{"compound": "ScAlO₃", "space_group": "R3c", "method": "GGA-PBEsol", "compression modulus [GPa]": 190, "lab value": "ScAlO3 (orthorhombic perovskite, Pnma): bulk modulus 232 GPa (298 K)"}
{"compound": "InGaZnO₄", "space_group": "R3m", "system": "shear strain of +3.38% between the [0001] and [1-100] directions", "method": "GGA-PBEsol", "elastic strain energy [meV atom⁻¹]": 2.513, "shear stress σs [GPa]": 2.017}
{"compound": "RbNaGeF₆", "space_group": "P3m1", "method": "HSE06@PBE", "computed Eg [eV]": 8.0}
{"compound": "Al₄PAs₃", "space_group": "Pmm2", "method": "WC", "remark": "doubtful: it includes the strain energy of another functional's geometry", "formation energy [eV atom⁻¹]": -0.5}
{"compound": "TaNbC2", "space_group": "Pmm2", "method": "GGA-PBEsol", "mass density [g/cm³]": 10.92, "avg. NN distance rNN [Å]": 2.253, "lattice parameter along the a axis [Å]": 2.857, "b lattice parameter [Å]": 3.026, "c [Å]": 5.240, "mean distance between the carbon site and the 6 closest atoms [Å]": 2.257}
{"compound": "Cu₂InGaO₄", "space_group": "P-3m1", "method": "GGA-PBE", "mean atomic volume [Å^3/atom]": 13}
{"compound": "bcc Fe", "method": "GGA-PBEsol", "lattice parameter along the a axis [Å]": 2.787, "mass density [g/cm³]": 8.568, "avg. NN distance rNN [Å]": 2.414, "shortest Fe nearest-neighbour distance [Å]": 2.414, "longest center-to-vertex distance in the Fe coordination polyhedron [Å]": 2.414, "lab value": "a = 2.87 Å (298 K), density 7870 kg/m³ (at STP)"}
{"compound": "RbSnBr3", "space_group": "Pm-3m", "method": "PBE+D3(BJ)+SOC", "computed min. direct gap [eV]": 0.243}
{"compound": "In₃ScN₄", "space_group": "Pm", "system": "using the In₃AlN₄ cell parameters", "method": "GGA-PBEsol", "modulus of rigidity (Hill average) [GPa]": 42.38, "Hill Young's modulus EH [GPa]": 118.3, "Hill-averaged Poisson ratio": 0.396, "polycrystalline longitudinal elastic wave velocity vl [km/s]": 6.114, "aggregate shear-wave velocity VS [km/s]": 2.541}
{"compound": "NbRu₂Al", "space_group": "P4/mmm", "system": "+2.4% strain applied along the [100] axis", "method": "GGA-PBEsol", "average DOS within approximately ±0.2 eV of the Fermi level [states/eV per atom]": 0.322}
{"compound": "Ni₂GeSi", "space_group": "Pmn2₁", "system": "+2% strain applied along the [100] axis", "method": "PET-OMAD-S (machine-learned potential)", "mean atomic volume [Å^3/atom]": 12}
{"compound": "PbGe2Te3", "space_group": "Immm", "method": "PET-OMat-S (machine-learned potential)", "frequency of the lowest Γ-point optical mode (negative values denote imaginary frequencies) [1/cm]": -96.76}
{"compound": "kesterite Cu₂ZnSnS₄", "system": "+0.8% strain applied along the [001] axis", "method": "GGA-PBE", "lattice parameter along the a axis [Å]": 5.453, "c [Å]": 11.02, "mass density [g/cm³]": 4.451, "avg. NN distance rNN [Å]": 2.346, "shortest Zn nearest-neighbour distance [Å]": 2.370, "longest center-to-vertex distance in the Zn coordination polyhedron [Å]": 2.370, "lab value": "unstrained Cu2ZnSnS4 (kesterite, I-4): a = 5.424, c = 10.861 Å, density 4.564 g/cm³ (300 K, X-ray)"}
{"compound": "WMoS₄", "space_group": "P-6m2", "method": "GGA-PBEsol", "remark": "doubtful: it includes the strain energy of another functional's geometry", "formation energy [eV atom⁻¹]": -1.0}
{"compound": "FePt2Cu", "space_group": "Pmmm", "system": "-2% uniaxial strain along [010]", "method": "EAM (force field)", "elastic strain energy [meV atom⁻¹]": 1.400, "uniaxial stress (tension positive) [GPa]": -1.637}
{"compound": "WMo₃S₈", "space_group": "Imm2", "system": "(010)-plane biaxial strain: -1%", "method": "MACE-MPA-0+D3(BJ) (machine-learned potential)", "mean atomic volume [Å^3/atom]": 18}
{"compound": "Ag₂TaNbO₆", "space_group": "R-3", "system": "-1% strain applied along the [0001] axis", "method": "optB88-vdW", "average electron effective mass [m_e]": 0.46}
{"compound": "rock-salt TiC", "space_group": "Fm-3m", "method": "DFT-LDA", "average DOS within approximately ±0.2 eV of the Fermi level [states/eV per atom]": 0.155, "mean magnitude of the group velocity on the Fermi surface [10⁵ m/s]": 5.526}
{"compound": "Pb₂TiMnO₆", "space_group": "P4/mmm", "system": "-2.4% strain applied along the [110] axis", "method": "CHGNet 0.3.0 (machine-learned potential)", "mean atomic volume [Å^3/atom]": 12}
{"compound": "La₂FeScO₆", "space_group": "P4/mmm", "method": "AM05", "net magnetic moment μ [μB/atom]": 0.2}
{"compound": "CaCd₂P₂", "space_group": "P-3m1", "method": "GGA-PBEsol", "lattice parameter along the a axis [Å]": 4.252, "c [Å]": 6.930, "mass density [g/cm³]": 5.002, "avg. NN distance rNN [Å]": 2.672, "shortest Cd nearest-neighbour distance [Å]": 2.600, "longest center-to-vertex distance in the Cd coordination polyhedron [Å]": 3.113, "lab value": "a = 4.277, c = 7.031 Å (CaAl2Si2 type, X-ray diffraction), density 4.87 g/cm³ (CaAl2Si2 type, X-ray density, X-ray diffraction)"}
{"compound": "Pt₃Pd₂Ni₂", "space_group": "R3m", "method": "MACE-MPA-0 (machine-learned potential)", "frequency of the lowest Γ-point optical mode (negative values denote imaginary frequencies) [1/cm]": 35.66}
{"compound": "ScHfCu₂", "space_group": "Pm", "method": "GGA-PBE", "average DOS within approximately ±0.2 eV of the Fermi level [states/eV per atom]": 0.701, "mean magnitude of the group velocity on the Fermi surface [10⁵ m/s]": 2.409}
{"compound": "Ge₄SSeTe₂", "space_group": "Pm", "method": "GGA-PBE", "computed min. direct gap [eV]": 0.495}
{"compound": "KLaTi₂O₆", "space_group": "Amm2", "system": "(001)-plane biaxial strain: -0.5%", "method": "GGA-PBEsol", "lattice parameter along the a axis [Å]": 7.760, "b lattice parameter [Å]": 5.465, "c [Å]": 5.512, "mass density [g/cm³]": 5.252, "avg. NN distance rNN [Å]": 2.077, "shortest La nearest-neighbour distance [Å]": 2.621}
{"compound": "SnBiScTe₄", "space_group": "R3m", "method": "GGA-PBEsol", "remark": "doubtful: it includes the strain energy of another functional's geometry", "formation energy [eV atom⁻¹]": -0.7}
{"compound": "TiSi3O8", "space_group": "P3", "method": "DFT-LDA", "mean atomic volume [Å^3/atom]": 17}
{"compound": "InGaPAs", "space_group": "Pmm2", "system": "(001)-plane biaxial strain: +0.75%", "method": "DFT-LDA", "elastic strain energy [meV atom⁻¹]": 0.843, "average in-plane normal stress (+ tensile, − compressive) [GPa]": 0.771}
{"compound": "Sc₆InN₇", "space_group": "Immm", "method": "PET-MAD-S 1.6 (machine-learned potential)", "modulus of rigidity (Hill average) [GPa]": 150.5, "Hill Young's modulus EH [GPa]": 359.1}
{"compound": "HgMg₃S₂Se₂", "space_group": "Cmm2", "method": "AM05", "average electron effective mass [m_e]": 0.17}
{"compound": "rutile SnO₂", "method": "DFT-LDA", "elastic tensor component C33 [GPa]": 403.6, "elastic tensor component C44 [GPa]": 84.12, "Hill-averaged Poisson ratio": 0.332, "polycrystalline longitudinal elastic wave velocity vl [km/s]": 6.500, "aggregate shear-wave velocity VS [km/s]": 3.262, "Debye temperature from elastic wave velocities [K]": 473.4, "lab value": "C33 449.6 GPa (cassiterite (rutile structure), 298 K), C44 103 GPa (single crystal, ultrasonic pulse superposition), Poisson's ratio 0.29 (single crystal, Voigt-Reuss-Hill average of ultrasonic elastic constants), longitudinal speed of sound 6.95 km/s (cassiterite), transverse speed of sound 3.84 km/s (rutile), Debye temperature 563 K (rutile)"}
{"compound": "MgZn4SeTe4", "space_group": "Imm2", "system": "-2.4% uniaxial strain along [001]", "method": "PET-MAD-S 1.6+D3(BJ) (machine-learned potential)", "elastic strain energy [meV atom⁻¹]": 1.957, "uniaxial stress (tension positive) [GPa]": -0.924}